Benchmark for Al4SiC4 (P63mc)

Direct gap: measured: 3.2 eV (smallest direct gap, hexagonal wurtzite-type Al4SiC4, phase modulated spectroscopic ellipsometry) | calculated: DFT-LDA 1.82 eV; r²SCAN 2.15 eV; HSE 2.66 eV; QSGW 3.41 eV; LAK 2.40 eV; r²SCANh 2.74 eV; GW (G0W0 from r²SCAN) 2.92 eV; GGA-PBEsol 1.70 eV; PBE0 3.40 eV; WC 1.72 eV; r²SCAN+D3(BJ)-ATM 2.16 eV; evGW0 from r²SCAN 3.01 eV; GGA-PBE 1.77 eV; QSGW with the vertex 3.28 eV
Band gap: measured: 2.4 eV (hexagonal, single crystal, UV-Vis-NIR transmittance); 2.5 eV (hexagonal wurtzite-type Al4SiC4, phase modulated spectroscopic ellipsometry) | calculated: LAK 1.71 eV; MVS 1.62 eV; r²SCAN 1.46 eV; WC 1.03 eV; GW (G0W0 from r²SCAN) 2.21 eV; PBE0 2.66 eV; HSE 1.93 eV; GGA-PBE 1.10 eV; LC-ωPBE 6.75 eV; HISS 2.37 eV; mBJ 1.81 eV; DD-r²SCANH 2.24 eV; GGA-PBEsol 1.02 eV; DFT-LDA 1.12 eV
Thermal expansion at 300 K: measured: 7.16 10⁻⁶/K (polycrystal, 295 to 1473 K); 6.2 10⁻⁶/K | calculated: r²SCAN, quasi-harmonic to first order 4.7 10⁻⁶/K; r²SCAN 4.7 10⁻⁶/K